DFT results

At the DFT (r2SCAN) level, Ni2AuSn4 (space group R-3m) shows a unit cell dimension a of 4.240 Å, a length of lattice vector c of 26.62 Å, a density ρ of 9.485 g/cm³, a mean nearest-neighbor separation of 2.640 Å, a min. Ni–1NN distance of 2.604 Å and a longest center-to-vertex distance in the Ni coordination polyhedron of 2.707 Å. Experimentally, it has a = 4.226 Å (diffraction).
At the DFT (r2SCAN) level, Yb2AgAuIn4 (space group Amm2) (+1.5% uniaxial strain along [010]) shows a unit cell dimension a of 7.447 Å, a unit-cell edge length b of 4.670 Å, a length of lattice vector c of 10.79 Å, a density ρ of 9.825 g/cm³, a mean nearest-neighbor separation of 2.896 Å and a min. Ag–1NN distance of 2.827 Å.